## Cs2Cd2SPo2 in C2/m, +3% uniaxial strain along [001], other dimensions held
DFT-HSE06 results
calculated energy band gap: 1.68 eV

## alpha-Zn2V2O7 in C2/c
PET-MAD-S 1.6 (machine-learned potential) results
cell volume per atom: 13.1 Å3/atom
measured: Zn2V2O7 (C2/m): volume 12.71 Å³/atom (diffraction)

## ruthenium nickel silicide (RuNi3Si2) in P4mm, No. 99
DFT-PBEsol results
average DOS within approximately ±0.2 eV of the Fermi level: 0.611 states/eV per atom
direction-averaged Drude plasma frequency: 2.499 eV
intraband plasma frequency ω_p (E ∥ ab): 2.346 eV
ħω_p,c: 2.781 eV
direction-averaged ρλ: 21.67 10⁻¹⁶ Ω m²
resistivity–mean free path product in the basal plane: 24.00 10⁻¹⁶ Ω m²

## GaAl3AsSb3 in P3m1, No. 156, ε_[0001] = +2.4%, uniaxial
PBEsol+D3(BJ) results
remark: without LO-TO splitting
highest-frequency Γ mode without LO–TO splitting: 349 cm^-1

## intermetallic Pt4AgTi5 in Pmmm, No. 47
MACE-MPA-0 (machine-learned potential) results
cell volume per atom: 15.9 Å3/atom

## B2 nickel monoaluminide
rVV10+SOC results
cell volume per atom: 12.2 Å3/atom
measured: volume 11.96 Å³/atom (diffraction)

## CaGeI4 in C2/m
rVV10 results
electron band mass: 0.36 m₀

## Ti3Se4Te2 in P3m1, No. 156
r2SCAN+rVV10 results
average DOS within approximately ±0.2 eV of the Fermi level: 0.323 states/eV per atom

## Cu2ZnGeS3Te in Cm, No. 8, [001], [010] shear strain component = +4.5%
N12 results
calculated minimum vertical band gap: 0.401 eV

## V2CSn MAX phase
DFT-r2SCAN results
remark: without LO-TO splitting
highest-frequency Γ mode without LO–TO splitting: 674 cm^-1

## yttrium silver selenide (YAgSe2) in P3m1, No. 156, lattice fixed to that of YAgS2
CAM-B3LYP results
calculated energy band gap: 5.01 eV

## B4AlSb3As2 in Imm2, No. 44
DFT-r2SCAN results
remark: without LO-TO splitting
highest-frequency Γ mode without LO–TO splitting: 615 cm^-1

## intermetallic W3Fe in R-3m, No. 166
HISS results
cell volume per atom: 15.0 Å3/atom

## cobalt aluminum germanide (Co2AlGe) in P4/mmm, No. 123
SevenNet-0 (machine-learned potential) results
cell volume per atom: 11.9 Å3/atom

## TiNbWAg in Pmmm
r2SCAN+SOC results
average DOS within approximately ±0.2 eV of the Fermi level: 0.864 states/eV per atom
mean carrier speed at the Fermi energy: 3.480 10⁵ m/s

## TaMo2 in P4/nmm
DFT-r2SCAN results
resistivity ρ at 300 K: 5.2 μΩ-cm